{"formula": "beta-Ge₃N₄", "expt.": "Ge3N4 (phase not stated): formation enthalpy = -15.1 kcal/mol (298 K)", "xc": "PBE+D3", "E_f [eV atom⁻¹]": -0.1}
{"formula": "TaFePb2Si2", "sg": "C2/m", "xc": "DFT (PBEsol)", "magnetic moment [μ_B/atom]": 0.4}
{"formula": "tetragonal PbTi₂SnO₆", "sg": "P4/mmm, no. 123", "case": "6 GPa", "xc": "DFT (PBEsol)", "calculated E_g [eV]": 1.2}
{"formula": "3C-SiC", "case": "(001)-plane biaxial strain: +1%", "expt.": "unstrained SiC (3C, F-43m): smallest direct gap = 5.8 eV (X5v-X1c critical point transition, assigned with band calculation, reflectivity)", "xc": "HSE06@PBE", "calculated lowest direct band-gap energy E_dir [eV]": 5.706}
{"formula": "trigonal GeS₂", "sg": "P3₂21, no. 154", "xc": "PBE+D3(BJ)", "conduction-band effective mass [m0]": 0.52}
{"formula": "hexagonal K₆ZnS₄", "sg": "P6₃mc, no. 186", "case": "uniaxial strain ε = -0.75% along [11-20]", "xc": "HSE06@PBE", "calculated E_g [eV]": 3.1}
{"formula": "hexagonal InTaSe₄", "sg": "P-6m2, no. 187", "case": "2 GPa", "xc": "optB88-vdW", "mean atomic volume [Å^3/atom]": 23}
{"formula": "NbS2", "case": "sheet", "xc": "LDA (VWN)", "density of states within about 0.2 eV of the Fermi energy [states/eV per atom]": 0.847}
{"formula": "10H-ZnS", "case": "uniaxial strain ε = +1.2% along [0001]", "expt.": "unstrained ZnS (wurtzite 10H, P63mc): a = 3.824, c = 31.2 Å; unstrained ZnS (wurtzite, P63mc): density = 4.09 g/cm³ (natural mineral)", "xc": "DFT (PBE)", "lattice parameter a [Å]": 3.838, "lattice constant c [Å]": 31.82, "crystallographic density D_x [g/cm^3]": 3.985, "average nearest-neighbour interatomic distance [Å]": 2.360, "min. Zn–1NN distance [Å]": 2.359, "largest Zn–ligand distance in the first coordination shell [Å]": 2.375}
{"formula": "rhombohedral Co₄NiSi₁₀", "sg": "R-3m, no. 166", "case": "(10-10)-plane biaxial strain: -4.5%", "xc": "DFT-LDA", "density of states within about 0.4 eV of the Fermi energy [states/eV per atom]": 0.290}
{"formula": "trigonal HfMoN₂", "sg": "P-3m1, no. 164", "case": "(0001)-plane biaxial strain: +2%", "xc": "PW91", "density of states within about 0.2 eV of the Fermi energy [states/eV per atom]": 0.317, "mean Fermi velocity ⟨v_F⟩ [10⁵ m/s]": 3.767}
{"formula": "zinc blende InP", "sg": "F-43m, no. 216", "case": "(001)-plane biaxial strain: -1.5%", "xc": "PBE+D3(BJ)", "minimum optical phonon frequency ω_min at the Γ point (imaginary modes negative) [1/cm]": 299.9}
{"formula": "orthorhombic Mg₂CrMoO₈", "sg": "Amm2, no. 38", "case": "uniaxial strain ε = -0.75% along [100]", "xc": "DFT (PBEsol)", "strain energy [meV/atom]": 0.238, "uniaxial stress σ (positive in tension) [GPa]": -0.588}
{"formula": "orthorhombic ZnGeN₂", "case": "+3% shear deformation between [001] and [010]", "expt.": "unstrained ZnGeN2 (Pna21): band gap = 3.2 eV", "xc": "SCAN", "calculated E_g [eV]": 2.2}
{"formula": "tetragonal K₂TaNbO₆", "sg": "P4mm, no. 99", "case": "(001)-plane biaxial strain: -1.6%", "xc": "DFT (PBE)", "lattice parameter a [Å]": 3.947, "lattice constant c [Å]": 8.461, "crystallographic density D_x [g/cm^3]": 5.644, "average nearest-neighbour interatomic distance [Å]": 2.093, "min. O–1NN distance [Å]": 1.848, "largest O–ligand distance in the first coordination shell [Å]": 1.986}
{"formula": "CdZnSe2", "sg": "P-4m2", "xc": "r2SCAN meta-GGA", "conduction-band effective mass [m0]": 0.11}
{"formula": "MnGaGe", "sg": "P4/nmm", "case": "+0.5% biaxial strain in the (100) plane", "xc": "DFT-LDA", "calculated E_g [eV]": 0.0}
{"formula": "tetragonal W₃MoO₁₂", "sg": "P4, no. 75", "case": "(100)-plane biaxial strain: -1.2%", "xc": "DFT (PBEsol)", "remark": "doubtful", "conduction-band effective mass [m0]": 0.24}
{"formula": "trigonal HfZrN₂", "sg": "P-3m1, no. 164", "xc": "r2SCAN meta-GGA", "crystallographic density D_x [g/cm^3]": 10.07, "average nearest-neighbour interatomic distance [Å]": 2.282, "lattice parameter a [Å]": 3.170, "lattice constant c [Å]": 5.640, "average nearest-neighbor distance at the 6-coordinate Zr site [Å]": 2.371}
{"formula": "FeCoSi", "sg": "P-3m1", "xc": "PET-OMat-S (machine-learned potential)", "Hill-averaged shear modulus G_H [GPa]": 76.72, "E_VRH [GPa]": 203.6, "elastic modulus C11 [GPa]": 341.3, "elastic modulus C12 [GPa]": 156.1, "elastic modulus C13 [GPa]": 103.2, "elastic modulus C33 [GPa]": 356.9}
{"formula": "Ba3VAlO6", "sg": "C2/c", "xc": "PBE+U", "lattice parameter a [Å]": 8.745, "b-axis length [Å]": 10.30, "lattice constant c [Å]": 7.766, "∠(a, c) of the conventional cell [degrees]": 94.90}
{"formula": "tetragonal Sn₂ZrTiO₆", "sg": "P4/mmm, no. 123", "case": "lattice fixed to that of Pb₂ZrTiO₆", "xc": "PBE+U", "calculated E_g [eV]": 1.6}
{"formula": "tetragonal CrN", "sg": "I4/mmm, no. 139", "case": "(001)-plane biaxial strain: +1%", "xc": "revPBE", "magnetic moment [μ_B/atom]": 0.0}
{"formula": "tetragonal Sr₂ZrIrO₆", "sg": "P4/mmm, no. 123", "xc": "SevenNet-0 (machine-learned potential)", "mean atomic volume [Å^3/atom]": 14}
{"formula": "trigonal Al₂NP", "sg": "P3m1, no. 156", "case": "(0001)-plane biaxial strain: -2.4%", "xc": "RPBE", "mean atomic volume [Å^3/atom]": 15}
{"formula": "trigonal TaSi₂Ge₃", "sg": "P3m1, no. 156", "xc": "DFT (PBE)", "crystallographic density D_x [g/cm^3]": 5.493, "average nearest-neighbour interatomic distance [Å]": 2.440, "lattice parameter a [Å]": 3.918, "lattice constant c [Å]": 10.35, "average nearest-neighbor distance at the 4-coordinate Ta site [Å]": 2.565}
{"formula": "3R-MoS₂", "case": "(0001)-plane biaxial strain: -1%", "expt.": "unstrained MoS2 (P63/mmc): highest zone-centre phonon = 470 cm⁻¹ (300 K, infrared reflectivity)", "xc": "PBE+D3(BJ)", "remark": "without LO-TO splitting", "ω_max(Γ) [1/cm]": 467}
{"formula": "orthorhombic Ru₃Pt", "sg": "Pmm2, no. 25", "case": "uniaxial strain ε = +0.8% along [010]", "xc": "PET-OMat-S (machine-learned potential)", "strain energy [meV/atom]": 1.095, "uniaxial stress σ (positive in tension) [GPa]": 3.154}
{"formula": "rhombohedral Ni₃Cu₃Sn₂", "sg": "R-3m, no. 166", "xc": "MACE-MPA-0 (machine-learned potential)", "remark": "without LO-TO splitting", "ω_max(Γ) [1/cm]": 201}
{"formula": "InSe", "case": "2D form, -1.6% in-plane uniaxial strain perpendicular to the shortest lattice vector", "xc": "HSE06@PBE", "EA [eV]": 4.3}
{"formula": "monoclinic TaWSi₄", "sg": "C2/m, no. 12", "case": "uniaxial strain ε = +3% along [100]", "xc": "DFT (PBE)", "density of states within about 0.2 eV of the Fermi energy [states/eV per atom]": 0.253, "strain energy [meV/atom]": 15.92, "uniaxial stress σ (positive in tension) [GPa]": 11.56}
{"formula": "cubic Na₃AsS₄", "sg": "I-43m, no. 217", "xc": "r2SCAN meta-GGA", "crystallographic density D_x [g/cm^3]": 2.607, "average nearest-neighbour interatomic distance [Å]": 2.439, "lattice parameter a [Å]": 7.025, "average nearest-neighbor distance at the 4-coordinate As site [Å]": 2.179}